Simulation summary

Ruddlesden–Popper SRO327(010) surface (space group Ccce, No. 68)
functional: DFT-r2SCAN
work function: 1.95 eV

SnF₃ (space group C2/c, No. 15)
functional: DFT-r2SCAN
stabilisation energy of the self-trapped hole relative to the delocalised hole: 1.51 eV
position of the hole polaron level relative to the valence band edge: 3.07 eV

WTeS (space group Pnnm, No. 58), elements: metals
functional: r2SCAN+rVV10
lowest antisite pair formation energy: 7.73 eV

Mg3Ni20B6 (space group Fm-3m), (100) surface, no spin
functional: DFT-r2SCAN
work function: 4.56 eV

Cu₂SiS₃ (space group Imm2, No. 44)
functional: DFT-HSE06
magnetic moment per atom: 0.00 μB/atom

YGaTe (space group P-3m1)
functional: r2SCAN+rVV10
bulk modulus: 33 GPa

Ni₄MnZr (space group F4̄3m, No. 216)
functional: DFT-r2SCAN
average formation energy E_f for a vacancy set: 1.83 eV

Co5Ga2Ge2 (space group R-3m)
functional: DFT-r2SCAN
magnetic moment per atom: 0.00 μB/atom

Ca₄SiN₄ (space group P1̄, No. 2)
functional: DFT-r2SCAN
volume: 14.5 Å3/atom
experiment: Ca4SiN4 (P21/c): volume 15.05 Å³/atom (293 K, diffraction)

Os₂EuP₂ (space group I4/mmm, No. 139)
functional: DFT-r2SCAN
volume: 17.6 Å3/atom

strontium metatantalate (SrTa₂O₆) (space group I4/mmm, No. 139)
functional: DFT-r2SCAN
computed bandgap energy: 2.69 eV
experiment: SrTa2O6 (orthorhombic, Pnma): band gap 4.4 eV

L12 HfAl3 (space group Pm-3m)
functional: DFT-r2SCAN
volume: 16.8 Å3/atom

KSiTe₂ (space group P4̄2₁c, No. 114)
functional: r2SCAN+rVV10
formation enthalpy: -0.57 eV atom⁻¹

GaAlN2 (space group P3m1)
functional: DFT-HSE06
computed bandgap energy: 4.25 eV

Nb4O9(O2) (space group P1)
functional: DFT-HSE06
computed bandgap energy: 3.77 eV

AlNiSi (space group F4̄3m, No. 216)
functional: DFT-r2SCAN
mass density: 4.59 g/cm³
formation energy with respect to competing phases: -10 meV/atom
energy of cohesion: 4.83 eV atom⁻¹
electronic DOS g(EF): 0.33 per eV per atom

TiO2 (space group Imma)
functional: r2SCAN+U
magnetic moment per atom: 0.00 μB/atom

Ni₉LaGe₂ (space group I4₁/amd, No. 141)
functional: DFT-r2SCAN
mass density: 8.80 g/cm³
formation energy with respect to competing phases: 8 meV/atom
energy of cohesion: 4.76 eV atom⁻¹
electronic DOS g(EF): 0.58 per eV per atom

GeNb₂Mo₂S₈ (space group Imm2, No. 44)
functional: DFT-HSE06
computed minimum vertical gap between the valence and conduction bands: 0.58 eV

SnLa₃Sb₄S₁₂ (space group P1, No. 1)
functional: r2SCAN+rVV10
volume: 24.8 Å3/atom

Cu₃₁DyO₄₈ (space group R3, No. 146)
functional: r2SCAN+U
elastic shear modulus: 90 GPa
elastic modulus (E): 234 GPa

ZnBeTe2 (space group Pna21)
functional: r2SCAN+rVV10
mass density: 5.46 g/cm³
formation energy with respect to competing phases: 10 meV/atom
energy of cohesion: 3.13 eV atom⁻¹

Ni₂ScY (space group Amm2, No. 38)
functional: DFT-r2SCAN
magnetic moment per atom: 0.00 μB/atom

BeCu₂SiS₄ (space group I4̄2m, No. 121)
functional: DFT-HSE06
computed minimum vertical gap between the valence and conduction bands: 2.84 eV